SevenNet-0 (machine-learned potential) gives Ba2CoMoO6 (Fm-3m) (remark: not the ground state) a volume of 13.8 Å³ per atom. When it is measured, the volume is 13.22 Å³/atom (diffraction).

DFT (LDA) predicts that SnPt2S6 (#162) (ε_biax = +2% in the (0001) plane) has a mean electron mass of 0.65 electron masses.

rSCAN predicts that In6AlGaP8 (#38) (remark: doubtful) has a density of states within about 0.4 eV of the Fermi level of 0.387 states/eV per atom.

DFT-PBEsol gives BaCaTi2O6 (#225) (+1.5% (111) biaxial strain, out-of-plane dimension fixed) (remark: doubtful: the result may have an error that comes from the set-up or the analysis) a hole mass (harmonic mean over directions) of 1.238 m_e.

HSE06@PBE gives Zn4S3O (#215) a calculated band gap of 2.17 eV.

GW (G0W0@PBE) predicts that anatase-type ZrO2 (#141) (ε_biax = -1% in the (110) plane) has a calculated smallest direct gap of 5.852 eV. Measurements on unstrained ZrO2 (monoclinic, P21/c) find a smallest direct gap of 5.3 eV (electron energy loss spectroscopy).

DFT-PBEsol gives SrCd2Sb2 (#164) a density of states within about 0.2 eV of the Fermi level of 0.024 states/eV per atom.

HSEsol gives a two-dimensional structure of Sb2SeTe2 (remark: doubtful) an electron affinity of 4.64 eV.

DFT-r2SCAN gives BaCaF4 (#123) (+3% (001) biaxial strain, out-of-plane dimension fixed) an energy relative to the unstrained cell of 11.79 meV/atom and a mean in-plane stress, positive in tension of 4.184 GPa.

PET-OMat-S (machine-learned potential) gives InAl3O6 (#8) a volume of 10.9 Å³ per atom.

DFT-PBEsol gives tetragonal BaTiO3 (P4mm) (-0.5% biaxial strain in the (001) plane) a lowest optical phonon at the zone centre (negative if imaginary) of -55.08 cm⁻¹, a mean electronic relative permittivity of 6.141, a long-wavelength refractive index (mean over directions) of 2.478 and a birefringence (extraordinary less ordinary index) of -0.172. In the lab, unstrained BaTiO3 (P4mm) shows an electronic permittivity of 5.76 (square of refractive index), a refractive index of 2.4 (average index) and a size of the birefringence of 0.097 (single crystal, at 450 nm).

DFT (LDA) gives Co5Ag2Cu (#156) a volume of 11.8 Å³ per atom.

DFT-r2SCAN predicts that TiMo3N4 (#10) has a density of states within about 0.2 eV of the Fermi level of 0.431 states/eV per atom.

GW (G0W0@PBE) predicts that wurtzite AlN (uniaxial strain ∥ [11-20]: -4.5%, transverse dimensions constant) has a calculated smallest direct gap of 6.069 eV. As measured, unstrained AlN (wurtzite, P63mc) has a band gap of 6.3 eV (298 K).

DFT-HSE06 gives Ga3AlP3Sb (#156) (keeping the Ga3AlAs3Sb lattice) (remark: doubtful: the step to a band edge, which was taken from another method's bands, may not hold here) a calculated band gap of 0.00 eV.

DFT-r2SCAN predicts that perovskite CdSnO3 has a hole mass (harmonic mean over directions) of 1.932 m_e.

HSE06@PBE predicts that SrBaHf2O6 (#123) has a calculated band gap of 5.45 eV.

PET-OMat-S (machine-learned potential) gives HfRuN2 (#164) a bulk modulus of 233 GPa.

DFT-PBEsol gives Al2PSb (#156) (3 GPa) a volume of 23.5 Å³ per atom.

AM05 gives NiTi2 (Fm-3m) a volume of 15.9 Å³ per atom. In experiments on NiTi2 (Fd-3m), the volume is 14.94 Å³/atom (diffraction).

DFT-PBEsol predicts that Pb2Ge5Si5 (#156) (ε_biax = +1.6% in the (0001) plane) has a volume of 24.7 Å³ per atom.

SevenNet-l3i5 (machine-learned potential) predicts that Hf3Zr3AlGe (#148) has a shear modulus (Hill average) of 37.90 GPa, a Young's modulus (Hill average) of 101.8 GPa, an elastic constant C11 of 153.8 GPa, an elastic constant C12 of 77.66 GPa, an elastic constant C13 of 89.69 GPa and an elastic constant C33 of 146.8 GPa.

HSE06@PBE predicts that tetragonal LaOF has a calculated smallest direct gap of 7.307 eV.

MACE-MPA-0 (machine-learned potential) gives a two-dimensional structure of WSe2 (remark: without LO-TO splitting) a top optical phonon of 296 cm⁻¹.

DFT-PBEsol gives rutile-type RuO2 (ε_biax = -1% in the (001) plane) a density of states within about 0.2 eV of the Fermi level of 0.543 states/eV per atom, an energy relative to the unstrained cell of 3.073 meV/atom and a mean in-plane stress, positive in tension of -4.451 GPa.

DFT-r2SCAN gives In3ScAl2N6 (#157) (uniaxial strain ε = -2.4% along [11-20]) a hole mass (harmonic mean over directions) of 0.572 m_e, an energy relative to the unstrained cell of 4.486 meV/atom and a uniaxial stress, positive in tension of -4.352 GPa.

MACE-MPA-0 (machine-learned potential) gives SrCaRu2O6 (I-42m) (+2.4% biaxial strain in the (001) plane, other dimensions held) an energy relative to the unstrained cell of 13.54 meV/atom and a mean in-plane stress, positive in tension of 7.044 GPa.

rigid-ion Morse (force field) gives MgZnO2 (Pmn21) (+3% uniaxial strain along [001]) an energy relative to the unstrained cell of 2.700 meV/atom and a uniaxial stress, positive in tension of 2.690 GPa.

MACE-MPA-0 (machine-learned potential) gives Fe6CoPt5 (P4/mmm) an energy of formation of -0.19 eV per atom.

DFT-r2SCAN predicts that In3GaTe2Se2 (F222) (at 4.5 GPa) has a longest distance from Ga to its first shell of neighbours of 3.430 Å and a change in volume of -12.79 %.

RPBE gives Cd2Zn2S3Se (#8) a calculated band gap of 1.50 eV.

MACE-MPA-0 (machine-learned potential) gives Hf3Ta2Al3 (#193) a volume of 18.7 Å³ per atom.